When AuZnGa2 in Cmcm is calculated with HSE06 (remark: without LO-TO splitting), the ω$_{max}$(Γ) is 215 cm^-1. When trigonal ScGaSi$_2$ in P-3m1 is calculated with PBEsol (remark: without LO-TO splitting), the ω$_{max}$(Γ) is 391 cm^-1. When orthorhombic GeHfO$_4$ in Amm2 is calculated with MACE-MPA-0 (machine-learned potential) (remark: without LO-TO splitting), the ω$_{max}$(Γ) is 905 cm^-1. We ran PET-OMat-S (machine-learned potential) on hexagonal NiAuAg$_3$In in P-6m2 (remark: without LO-TO splitting) and found that its ω$_{max}$(Γ) is 171 cm^-1. We ran LDA on CsNa2As in Fm-3m (remark: without LO-TO splitting) and found that its ω$_{max}$(Γ) is 143 cm^-1. We ran PET-OMat-S (machine-learned potential) on tetragonal CrPb$_4$S$_2$Te$_3$ in I4mm (remark: without LO-TO splitting) and found that its ω$_{max}$(Γ) is 211 cm^-1. When CrMoO6 in P4/mmm is calculated with SevenNet-l3i5 (machine-learned potential) (remark: without LO-TO splitting), the ω$_{max}$(Γ) is 702 cm^-1. We ran LDA on rock-salt ScN ((001) biaxial strain, ε = +1%) (remark: without LO-TO splitting) and found that its ω$_{max}$(Γ) is 341 cm^-1. Measurements on ScN (Fm-3m) find a highest zone-centre phonon of 340.7 cm⁻¹ (film, spectroscopic ellipsometry). When orthorhombic CaPdNi in Imma is calculated with PBEsol (remark: without LO-TO splitting), the ω$_{max}$(Γ) is 257 cm^-1. We ran PET-OMat-S (machine-learned potential) on tetragonal IrCu$_2$Ni in I4/mmm (remark: without LO-TO splitting) and found that its ω$_{max}$(Γ) is 244 cm^-1. When CBr2Se4 in Pna21 (at 0.5 GPa) is calculated with r²SCAN+D3(BJ) (remark: without LO-TO splitting), the ω$_{max}$(Γ) is 900 cm^-1. When cubic HfTa in Pm-3m ((001) biaxial strain, ε = -1.5%) is calculated with PET-OMAD-S (machine-learned potential) (remark: without LO-TO splitting), the ω$_{max}$(Γ) is 142 cm^-1. We ran BEEF-vdW on trigonal Ge$_2$SnS$_3$ in P-3m1 (remark: without LO-TO splitting) and found that its ω$_{max}$(Γ) is 236 cm^-1. We ran PBEsol on monoclinic Cu$_2$InAlO$_4$ in P2/m (remark: without LO-TO splitting) and found that its ω$_{max}$(Γ) is 702 cm^-1. When monoclinic In$_5$AlNAs$_5$ in Cm is calculated with PET-OMat-S (machine-learned potential) (remark: without LO-TO splitting), the ω$_{max}$(Γ) is 605 cm^-1. When triclinic C$_{17}$H$_{10}$N$_5$O$_8$Se$_4$ in P-1 is calculated with rVV10 (remark: without LO-TO splitting), the ω$_{max}$(Γ) is 3221 cm^-1. When cubic MgRuIrSn in F-43m is calculated with PBEsol (remark: without LO-TO splitting), the ω$_{max}$(Γ) is 309 cm^-1. We ran rVV10 on Sn4TiSSe9 in P3m1 (remark: without LO-TO splitting) and found that its ω$_{max}$(Γ) is 260 cm^-1. When tetragonal TaPd$_2$Ni in I4/mmm is calculated with HISS (remark: without LO-TO splitting), the ω$_{max}$(Γ) is 253 cm^-1. We ran PBEsol on tetragonal YRhC in P4$_2$/mmc (remark: without LO-TO splitting) and found that its ω$_{max}$(Γ) is 793 cm^-1. We ran MACE-MPA-0 (machine-learned potential) on rhombohedral Y$_2$SeH$_4$ in R-3m (remark: without LO-TO splitting) and found that its ω$_{max}$(Γ) is 1145 cm^-1. We ran PET-OMat-S (machine-learned potential) on tetragonal LaOF (remark: without LO-TO splitting) and found that its ω$_{max}$(Γ) is 473 cm^-1. When monoclinic RhPd$_2$Pt$_2$ in C2/m is calculated with MACE-MPA-0 (machine-learned potential) (remark: without LO-TO splitting), the ω$_{max}$(Γ) is 189 cm^-1. When α-Ti$_3$Au in Pm-3m is calculated with BLYP (remark: without LO-TO splitting), the ω$_{max}$(Γ) is 221 cm^-1. When hexagonal HfZrSbP in P-6m2 is calculated with PET-MAD-S 1.6 (machine-learned potential) (remark: without LO-TO splitting), the ω$_{max}$(Γ) is 384 cm^-1. When AgPbI3 in Cmcm is calculated with AM05 (remark: without LO-TO splitting), the ω$_{max}$(Γ) is 122 cm^-1. When phenacite-type Zn$_2$GeO$_4$ (uniaxial [0001] strain of -3%) is calculated with r2SCAN (remark: without LO-TO splitting), the ω$_{max}$(Γ) is 806 cm^-1. As measured, unstrained Zn2GeO4 (R-3) has a highest zone-centre phonon of 802 cm⁻¹ (micro-Raman). When monoclinic C$_{13}$H$_{11}$Br$_2$N$_2$Sb in Cm (at 8 GPa) is calculated with r2SCAN (remark: without LO-TO splitting), the ω$_{max}$(Γ) is 3248 cm^-1. We ran SevenNet-0 (machine-learned potential) on tetragonal Sc$_4$BiSe$_3$ in I4/mmm (remark: without LO-TO splitting) and found that its ω$_{max}$(Γ) is 254 cm^-1. When GaSeO in P1 is calculated with MACE-MPA-0 (machine-learned potential) (remark: doubtful; without LO-TO splitting), the ω$_{max}$(Γ) is 520 cm^-1. We ran PBEsol on Sr4PBr5 in C2/m (remark: without LO-TO splitting) and found that its ω$_{max}$(Γ) is 238 cm^-1. We ran MACE-MPA-0 (machine-learned potential) on Ti2MoIr2CoAl2 in P-4m2 (remark: without LO-TO splitting) and found that its ω$_{max}$(Γ) is 350 cm^-1.